Simulation summary

DFT-LDA gives ZrSe in No. 194 (constrained to the ZrTe lattice) (remark: without LO-TO splitting) a top optical phonon of 144 cm-1.

LDA+U gives BFO in No. 99 a largest spin moment on one atom of 3.978 μB. Experiment gives BiFeO3 (perovskite, R3c) an ordered moment of 3.7 μB (for Fe, neutron diffraction).

CHGNet 0.3.0+D3(BJ) (machine-learned potential) gives ordered Mo0.75W0.25S2 in No. 25 (biaxial ε∥ = +1.6%, (010) plane) a volume of 17.8 Å³/atom.

DFT (PBEsol) gives Cs4MgAs2Cl12 in No. 166 a volume of 28.8 Å³/atom.

DFT (PBE) predicts that Li2TaNbO6 in No. 146 (+3% equibiaxial strain in (0001), other strain components zero) has an energy relative to the unstrained cell of 18.26 meV/atom and a mean in-plane stress, positive in tension of 8.421 GPa.

r2SCAN meta-GGA gives a two-dimensional (2D) nanosheet of lanthanum diiodide (under an in-plane biaxial strain of +1.6%) a density of states within about 0.2 eV of the Fermi level of 0.406 states/eV per atom, an energy relative to the unstrained cell of 5.795 meV/atom and a mean in-plane stress, positive in tension of 1.022 N/m.

HSE06@PBE predicts that wurtzite ZnSe in P63mc (-0.75% biaxial strain in the (0001) plane) has a calculated smallest direct gap of 2.417 eV. Experiment gives unstrained ZnSe (wurtzite, P63mc) a band gap of 2.83 eV.

r2SCAN meta-GGA predicts that Al2CTe in No. 160 (applied [1-100]–[0001] shear of +4.5%) has a calculated band gap of 0.23 eV.

rigid-ion Morse (force field) predicts that BaSrZr2O6 in Amm2 (+3.6% biaxial strain in the (001) plane, other dimensions held) (remark: doubtful) has an energy relative to the unstrained cell of 44.65 meV/atom and a mean in-plane stress, positive in tension of 12.39 GPa.

SCAN predicts that La2ScFeO6 in No. 123 has a density of states within about 0.2 eV of the Fermi level of 0.119 states/eV per atom and a spin polarisation near the Fermi level of 35.19 %.

DFT-LDA gives Cd5ZnS5Se in No. 3 (-3% uniaxial strain parallel to [001]) a hole mass (harmonic mean over directions) of 0.238 m_e.

DFT (PBE) gives ordered Sn0.5Ge0.25Si0.25 in No. 25 (under uniaxial strain of -2.25% in the [100] direction, other dimensions fixed) (remark: doubtful) a density of states within about 0.2 eV of the Fermi level of 0.075 states/eV per atom.

DFT-LDA predicts that WMoCuAl5 in P4/mmm (-0.8% biaxial strain in the (001) plane) has a volume of 13.9 Å³/atom.

DFT-LDA gives cubic tungstic oxide (biaxial ε∥ = +1.6%, (110) plane) (remark: doubtful) a lowest optical phonon at the zone centre (negative if imaginary) of -375.4 cm⁻¹.

DFT (PBEsol) predicts that Cs3As5O9 in No. 157 has a hole mass (harmonic mean over directions) of 1.702 m_e.

DFT (PBE) gives ordered K0.5Li0.5Te in No. 194 (pressurized to 2 GPa) a lattice constant a of 4.771 Å, a lattice constant c of 13.13 Å, a density of 3.866 g/cm³, a mean distance to the nearest neighbour of 2.983 Å, a shortest distance from Li to its first shell of neighbours of 3.079 Å and a longest distance from Li to its first shell of neighbours of 3.079 Å.

DFT (PBE) predicts that LaAs2FeO6 in No. 160 (remark: doubtful) has a mean electron mass of 3.31 m_e.

Buckingham (force field) gives titania in No. 154 (+2.4% equibiaxial strain in (0001), other strain components zero) an energy relative to the unstrained cell of 11.42 meV/atom and a mean in-plane stress, positive in tension of 3.431 GPa.

DFT (PBEsol) gives HfZrSi2S8 in No. 25 (pressurized to 7.5 GPa) a volume of 17.6 Å³/atom.

CHGNet 0.3.0 (machine-learned potential) gives MnCoNi2 in No. 47 (-1.5% uniaxial strain parallel to [001]) a volume of 11.0 Å³/atom.

GW (G0W0@PBE) gives chalcopyrite magnesium silicon phosphide (+1.6% uniaxial strain parallel to [001]) a calculated band gap of 2.04 eV. As measured, unstrained MgSiP2 (chalcopyrite, I-42d) has a band gap of 2.34 eV (UV-vis-NIR transmittance).

DFT (PBEsol) predicts that spinel nickel cobalt sulfide (+1.5% equibiaxial strain in (001), other strain components zero) has a mean distance to the nearest neighbour of 2.183 Å, a shortest distance from Ni to its first shell of neighbours of 2.164 Å and a longest distance from Ni to its first shell of neighbours of 2.164 Å.

PW91 gives Cd2AsI in No. 156 a volume of 30.4 Å³/atom.

PET-OMat-S (machine-learned potential) predicts that LiAgFe2O4 in No. 10 has a lowest optical phonon at the zone centre (negative if imaginary) of 65.90 cm⁻¹.

DFT (PBEsol) predicts that Y2SiWO8 in No. 82 (+1% uniaxial strain parallel to [001]) has a mean transverse strain of -0.223 %.

PET-OMat-S+D3(BJ) (machine-learned potential) gives Zr3Si3N8 in No. 44 an energy of formation of -1.17 eV/atom.

DFT (PBE) gives ordered Ga1.5Al0.5Se3 in No. 8 a density of 4.667 g/cm³, a mean distance to the nearest neighbour of 2.457 Å, a lattice constant a of 18.79 Å, a lattice constant b of 3.747 Å, a lattice constant c of 7.312 Å and a β of the conventional cell of 101.0 °.

revPBE predicts that Ta2WMoSi8 in No. 35 (biaxial ε∥ = -3%, (100) plane) has a density of states within about 0.4 eV of the Fermi level of 0.223 states/eV per atom.

r2SCAN meta-GGA predicts that barium peroxide in No. 62 (remark: doubtful) has a mean electron mass of 1.70 m_e.

DFT (PBEsol) gives Sr2TiRuO6 in No. 87 a net moment of 0.19 μB/atom.

PET-OMat-S (machine-learned potential) predicts that TaTi3N4 in No. 164 has a volume of 10.2 Å³/atom.

rev-vdW-DF2 predicts that 1T-titanium diselenide (remark: without LO-TO splitting) has a top optical phonon of 298 cm-1.